Computed values

## ZnAs2 (C2/c)
DFT-r2SCAN results
modulus of rigidity: 39 GPa
Young's modulus of elasticity: 98 GPa

## HfRuP (P-62m), spin-orbit: if heavy
Eliashberg theory (on r²SCAN's linear response, with PBEsol's spin-orbit correction) results
intrinsic coherence length ξ_0 (r²SCAN, SOC-corrected where applicable): 7 nm
r2SCAN pairing gap variation over the Fermi surface, with spin-orbit correction if any: 29 %
electron–phonon coupling constant times mean square phonon energy (r2SCAN, including any spin–orbit correction): 484 meV²

## triclinic F₄Nb₃O₅ (P1)
r²SCAN+rVV10, from the Fermi surface results
average plasma frequency: 2.68 eV

## monoclinic HfO₄Sn (P2/c)
DFT-r2SCAN results
Young's modulus of elasticity: 231 GPa

## rhombohedral CrInS₃ (R-3)
DFT-r2SCAN results
ΔH_f: -0.88 eV atom⁻¹

## hexagonal GeMgN₄Ti₄ (P6₃/mmc)
DFT-r2SCAN results
ΔH_f: -1.55 eV atom⁻¹

## LiPtAsO5 (P-1)
DFT-r2SCAN results
ΔH_f: -1.27 eV atom⁻¹

## cubic HgRa₂Sn (Fm-3m), temperature: 600, bands: hse06, carriers: holes, doping: 19
r²SCAN's bands fitted to HSE06's (with spin-orbit coupling) results
E_g used (HSE06+SOC): 0.28 eV

## rhombohedral molybdenum dioxide (R3m)
r²SCAN+rVV10 results
theoretical energy gap: 0.70 eV

## orthorhombic BeMgO₄Si (Pnma), temperature: 300
Boltzmann equation in r²SCAN results
κ_l,avg (300 K, phonon BTE, r2SCAN): 24.12 W/(m·K)
minimum over directions of the r2SCAN lattice thermal conductivity (LTC) at 300 K: 15.9 W/(m·K)
ratio of largest to smallest principal lattice thermal conductivity at 300 K from the phonon Boltzmann equation at the r²SCAN level: 1.85
average frequency-normalised phonon linewidth at 300 K (Boltzmann transport, r2SCAN): 0.90 %
fraction of the phonon thermal conductivity carried by interband tunneling at 300 K (r2SCAN BTE): 3.00 %

## monoclinic Al₃Be₂Mn₂Rh₅Se₁₆ (P2/m)
DFT-r2SCAN results
highest magnetic moment on any atom: 4.15 μB
magnetisation μ_0M: 0.00 T
E(lowest non-FM order) − E(FM): -26 meV per magnetic atom

## rhombohedral CuLiPbRh₂SnZr₂ (R3m)
r²SCAN+rVV10 results
bulk modulus B_0: 144 GPa

## tetragonal tantalum oxytribromide (P4₂/m)
DFT-r2SCAN results
mean atomic volume: 32.6 Å³ per atom

## CsGaTe2 (C2/c)
r²SCAN+rVV10 results
modulus of rigidity: 9 GPa
Young's modulus of elasticity: 23 GPa

## rhombohedral PbS₂Sn (R3m)
DFT-r2SCAN results
mean atomic volume: 25.9 Å³ per atom

## Cu2GeSe3 (Pnma)
DFT-HSE06 results
theoretical E_g^dir: 0.84 eV
mass per unit volume: 5.36 g/cm3
energy above the lowest-energy combination of other phases: 38 meV/atom
observed: Cu2GeSe3 (Imm2): band gap 0.78 eV (direct); Cu2GeSe3 (tetragonal): density 5.63 g/cm³ (calculated from X-ray cell)

## rhombohedral KLaSn₃Te₅ (R3m), temperature: 600, bands: hse06, carriers: electrons, doping: 19
perturbation theory (r²SCAN) results
optical dielectric constant (AMSET input): 14.0

## SnAs (P63/mmc)
DFT-HSE06 results
theoretical E_g^dir: 0.42 eV

## cubic BaBiF₆Li₂ (Fm-3m)
DFT-r2SCAN results
mean atomic volume: 12.3 Å³ per atom

## monoclinic Cu₂F₈Si (C2/m)
r²SCAN+U+rVV10, with HSE06's ε∞ results
ε_s: 5.1

## cubic F₁₂Fe₂KLi₂Rb₃ (Pn-3m)
r²SCAN, Reuss's bound at 300 K results
r2SCAN Reuss-averaged bulk modulus at 300 K: 41.4 GPa

## tetragonal ordered Ga₀.₅Al₀.₅Sb (P-4m2), (112) surface
DFT-r2SCAN results
surface energy γ: 0.61 J/m^2

## orthorhombic AlO₄W (Cmmm)
r²SCAN+U results
mean atomic volume: 10.1 Å³ per atom
observed: AlO4W (C2/m): volume 9.78 Å³/atom (diffraction)

## PdO2 (Pnnm), (110) surface
r²SCAN+rVV10 results
workfunction: 7.54 eV

## BaNb2Si4O14 (Cmm2)
DFT-r2SCAN results
mass per unit volume: 3.51 g/cm3
energy above the lowest-energy combination of other phases: 27 meV/atom
atomization energy per atom: 6.54 eV atom⁻¹

## trigonal Al₂C₂Sc (P-3m1), spin-orbit: if heavy
anisotropic Eliashberg theory in r²SCAN results
superconducting transition temperature from anisotropic Eliashberg theory in r2SCAN, including any correction for spin-orbit coupling: 0.3 K

## triclinic GaIn₁₅N₁₆O₄Zn₄ (P1)
r²SCAN+rVV10 results
theoretical energy gap: 0.00 eV

## orthorhombic RuTcY (Cmcm), (010) surface
DFT-r2SCAN results
surface energy γ: 1.93 J/m^2

## orthorhombic GaO₁₂ScTa₂Ti₂ (Cmm2), (010) surface
DFT-r2SCAN results
surface energy γ: 0.85 J/m^2

## tetragonal In₂₇Rb₈Sb₁₉ (P-4)
Boltzmann equation in r²SCAN+rVV10 results
relative coherence contribution to the lattice thermal conductivity at 300 K (dispersion-corrected r2SCAN): 26 %
ratio of largest to smallest principal lattice thermal conductivity at 300 K from the phonon Boltzmann equation at the r²SCAN level: 1.03
minimum over directions of the lattice thermal conductivity κ_l at 300 K from r2SCAN Boltzmann transport: 0.68 W/(m·K)
r2SCAN+vdW average phonon linewidth-to-frequency ratio at 300 K: 2.9 %
κ_l,avg (300 K, phonon BTE, r2SCAN): 0.69 W/(m·K)

## orthorhombic Hf₆N₄Ni (Cmcm)
DFT-r2SCAN results
mean atomic volume: 13.4 Å³ per atom

## Rb2Mo2O7 (P-3m1)
DFT-HSE06 results
theoretical E_g^dir: 5.64 eV
bandgap calculated with spin–orbit coupling (SOC): 5.51 eV